First-principles data

| Compound | Space group | Case | lab value | Method | Remark | Result |
|---|---|---|---|---|---|---|
| In5AlAs3P3 | P3m1 | - | - | r2SCAN+rVV10 | - | effective mass of electrons 0.06 mₑ |
| Ni3Sn4 | C2/m | at 15 GPa | - | r²SCAN | - | minimum optical phonon frequency ω_min at the Γ point (imaginary modes negative) 110.6 cm⁻¹ |
| AlB3P2As2 | P3m1, trigonal | - | - | revTPSS | doubtful: it includes the strain energy of another functional's geometry | ΔH_f -0.04 eV per atom |
| Sc2AlN3 | Immm | +3.6% uniaxial strain along [010] | - | SevenNet-l3i5 (machine-learned potential) | - | strain energy per atom 9.926 meV/atom; uniaxial normal stress (compression negative) 8.033 GPa |
| Sr3Ti2ZrO9 | P-3m1, trigonal | +1.2% isotropic strain within the (0001) plane | - | HLE16 | - | calculated smallest direct gap 2.255 eV |
| K2FeGeTe4 | I-42m, tetragonal | -0.5% axial strain in the [001] direction | - | r2SCAN+rVV10 | - | cell volume per atom 31.6 Å^3/atom |
| SrRh2B2N | I4/mmm | at 2.5 GPa | - | r²SCAN | without LO-TO splitting | highest phonon wavenumber at q = 0 (without LO–TO splitting) 1186 cm⁻¹ |
| CsRb2MnO4 | I-4, tetragonal | - | - | HSE06 | without LO-TO splitting | highest phonon wavenumber at q = 0 (without LO–TO splitting) 818 cm⁻¹ |
| Ag2ZnGeSe2S2 | C2, monoclinic | - | - | PBEsol | doubtful: the gap is so narrow that the bands may be crossed or inverted | calculated energy band gap 0.13 eV |
| RbMgP3O6 | R3 | - | - | r2SCAN+D3(BJ)-ATM | - | static dielectric constant κ 6.0 |
| hcp In | P63/mmc | - | In (I4/mmm): plasma energy 10.9 eV (unrestricted Drude plus two-Lorentz fit) | LDA | - | electronic DOS in a window of about ±0.2 eV centered on the Fermi energy 0.466 states/eV per atom; Drude ħω_p (rms average over x, y and z) 10.39 eV; Drude ħω_p (ab-plane component) 9.984 eV; Drude ħω_p (c-axis component) 11.17 eV; direction-averaged ρλ 6.939 10⁻¹⁶ Ω m²; ρλ figure of merit for basal-plane transport 7.504 10⁻¹⁶ Ω m² |
| Lu2S2Te | Immm, orthorhombic | - | - | LC-ωPBE | - | calculated energy band gap 6.91 eV |
| Bi2S2Te | C2/m, monoclinic | - | - | PBEsol | doubtful: it includes the strain energy of another functional's geometry | ΔH_f -0.27 eV per atom |
| HfTiAg4Al2 | P-6m2 | on the lattice of HfTiPd4Al2 | - | r²SCAN | - | mean NN distance 2.610 Å; mean Ag-site bond distance (CN = 11) 2.747 Å |
| TiSiC2 | P-4m2, tetragonal | under 5 GPa pressure | - | PET-OMat-S (machine-learned potential) | - | average κ_L at room temperature 63.94 W/m·K; in-plane (⊥ c) lattice thermal conductivity at room temperature 78.94 W/m·K; c-axis lattice thermal conductivity at room temperature 33.95 W/m·K; directionally averaged lattice thermal conductivity at room temperature without isotope scattering 68.15 W/m·K |
| GaAl3P2As2 | Amm2, orthorhombic | under 4 GPa pressure | - | revM06 | - | calculated energy band gap 3.18 eV |